Calculated properties

Experiment gives I (Cmce) a band gap of 1.3 eV. DFT (r2SCAN) predicts that orthorhombic I (#64) has a calculated least direct gap of 1.27 eV.

In experiments on LiCl (Fm-3m), the volume is 17.00 Å³/atom (diffraction). DFT (LDA) predicts that B1 LiCl has a volume of 15.3 Å³/atom.

When PbSe (Fm-3m) is measured, the formation enthalpy is -25.1 kcal/mol (298 K, hot-zone calorimetry). r²SCAN+rVV10 predicts that rock-salt PbSe (#225) has an energy of formation of -0.67 eV/atom.

BLYP gives zircon-type ScPO₄ (#141) an energy of formation of -2.91 eV/atom.

OFR2 predicts that pyrite-type NiSe₂ (#205) has a net moment of 0.00 μB/atom.

Measurements on Ti (P63/mmc) find a Debye temperature of 420 K (hcp, determined near 4 K). PBE0 gives alpha-Ti (P63/mmc) a Debye temperature of 547 K.

Experimentally, GdFeO3 (Pnma) has a formation enthalpy of -1360 kJ/mol, or -2.82 eV/atom (298.15 K, solid-state electrochemical cells and DSC). LAK predicts that GdFeO3 (Pnma) has an energy of formation of -2.81 eV/atom.

When Ca(OH)2 (P-3m1) is measured, the shear modulus is 21.2 GPa (single crystal, Brillouin scattering), the Young's modulus is 52.2 GPa (single crystal, Brillouin scattering), the Poisson's ratio is 0.23 (single crystal, Brillouin scattering), the C11 is 102 GPa (portlandite, single crystal, Brillouin spectroscopy), the C12 is 32.1 GPa (single crystal, Brillouin scattering) and the C13 is 8.4 GPa (single crystal, Brillouin scattering). optB86b-vdW predicts that trigonal Ca(OH)₂ (#164) has an isotropic shear modulus of 23.3 GPa, an isotropic Young's modulus of 58.3 GPa, an isotropic Poisson's ratio of 0.249, an elastic constant C11 of 107 GPa, an elastic constant C12 of 33.5 GPa and an elastic constant C13 of 13.3 GPa.

When CuI (F-43m) is measured, the formation enthalpy is -67.78 kJ/mol (298 K). OFR2 predicts that zinc-blende CuI has an energy of formation of -0.15 eV/atom.

When Nd2CuO4 (I4/mmm) is measured, a = 3.934 Å (T', single crystal). MS2 gives T′-Nd2CuO4 (I4/mmm) a lattice constant a of 3.934 Å and a lattice constant c of 12.183 Å.

revTPSS predicts that rock-salt TmAs (#225) (remark: 4f levels left out) has a calculated band gap of 0.00 eV.

PBE0 gives Nd2Ti2O7 (P21) (remark: 4f levels left out) a calculated least direct gap of 5.38 eV.

In the lab, WB2 (P63/mmc) shows a = 2.985, c = 13.878 Å (W2B5 type, arc-melted, X-ray powder diffraction). r²SCAN+D4 predicts that hP12-WB₂ has a lattice constant a of 3.002 Å and a lattice constant c of 13.935 Å.

As measured, LaOs2 (Fd-3m) has a volume of 19.29 Å³/atom (diffraction). optB88-vdW predicts that LaOs2 (P63/mmc) has a volume of 19.4 Å³/atom.

Measurements on ZnCr2Se4 (Fd-3m) find a = 10.443 Å (cubic). vdW-DF2 predicts that ZnCr2Se4 (Fd-3m) has a lattice constant a of 10.899 Å.

When AlO(OH) (Pnma) is measured, a = 9.425, b = 2.845, c = 4.401 Å (diffraction, on the paper's own axes). MS2 gives diaspore (AlO(OH)) (Pnma) a lattice constant a of 9.414 Å, a lattice constant b of 2.842 Å and a lattice constant c of 4.427 Å.

Experimentally, EuS (Fm-3m) has a Debye temperature of 208 K (calorimetric, specific heat). r²SCAN+D3 predicts that rock-salt EuS has a longitudinal speed of sound of 4.30 km/s, a transverse speed of sound of 2.63 km/s and a Debye temperature of 291 K.

Experimentally, Ba5Nb4O15 (P-3m1) has a = 5.795, c = 11.788 Å (298 K, diffraction). DFT-PBE gives hexagonal perovskite Ba₅Nb₄O₁₅ a lattice constant a of 5.845 Å and a lattice constant c of 11.914 Å.

r²SCAN+D3 gives Mn2Al3Si3O11(OH)3 (P21/m) (remark: D3 may have made this false) a calculated least direct gap of 3.72 eV.

When KBiSe2 (R-3m) is measured, the volume is 30.22 Å³/atom (298 K, diffraction). revPBE+D3 predicts that β-KBiSe₂ has a volume of 29.6 Å³/atom.

In the lab, SbF3 (Ama2) shows a volume of 16.76 Å³/atom (diffraction). SCAN gives orthorhombic SbF₃ (#40) a volume of 15.9 Å³/atom.

As measured, KCl (Fm-3m) has a shear modulus of 9.47 GPa (rock salt, single crystal, 297 K, Hill average of single-crystal elastic constants, resonance), a Young's modulus of 24.1 GPa, a Poisson's ratio of 0.278 (NaCl structure, polycrystal, 298 K, Voigt-Reuss-Hill average of single-crystal constants, from single-crystal elastic constants), a C11 of 39.8 GPa (rock-salt, single crystal, 293 K) and a C12 of 6.9 GPa (cubic, single crystal, 298 K, adiabatic). revPBE+D3 predicts that rock-salt KCl (Fm-3m) has an isotropic shear modulus of 9.21 GPa, an isotropic Young's modulus of 23.3 GPa, an isotropic Poisson's ratio of 0.267, an elastic constant C11 of 42.1 GPa, an elastic constant C12 of 4.0 GPa and an elastic constant C13 of 4.0 GPa.

In the lab, Ba2MgWO6 (Fm-3m) shows a highest zone-centre phonon of 812 cm⁻¹ (powder, Raman). revPBE predicts that double perovskite Ba₂MgWO₆ (#225) (remark: without LO-TO splitting) has a top optical phonon of 765 cm-1.

BEEF-vdW predicts that ZrSe3 (P21/m) has an energy of formation of -1.05 eV/atom.

In experiments on BaHo2ZnO5 (Pnma), a = 12.342, b = 5.712, c = 7.071 Å (diffraction, on the paper's own axes). revPBE gives BaHo2ZnO5 (Pnma) a lattice constant a of 12.455 Å, a lattice constant b of 5.765 Å and a lattice constant c of 7.171 Å.

When PbF2 (Fm-3m) is measured, the C44 is 24.54 GPa (fluorite, single crystal). rVV10 gives fluorite-type PbF₂ an elastic constant C33 of 107 GPa, an elastic constant C44 of 21.0 GPa and an elastic constant C66 of 21.0 GPa.

In experiments on CaSe (Fm-3m), the bulk modulus is 51 GPa (equation of state). r²SCAN+D4 gives rock-salt CaSe (#225) a bulk modulus of 53 GPa.

When AgI (F-43m) is measured, the band gap is 2.92 eV (zincblende, 80 K, direct, transmission). HSE06+D3 predicts that AgI (F-43m) has a calculated band gap of 2.49 eV.

In experiments on KBO2 (R-3c), the formation enthalpy is -994.96 kJ/mol (298 K). DFT-PBE gives KBO2 (R-3c) an energy of formation of -2.30 eV/atom.

Measurements on Sc (P63/mmc) find a C66 of 29.8 GPa (hcp, 300 K). DFT (r2SCAN) gives hcp Sc (#194) an elastic constant C66 of 32.9 GPa.

In experiments on SrSe (Fm-3m), a = 6.237 Å. rVV10 predicts that rock-salt SrSe has a lattice constant a of 6.303 Å.

revTPSS predicts that monoclinic NaAsS₂ (#14) has an energy of formation of -0.64 eV/atom.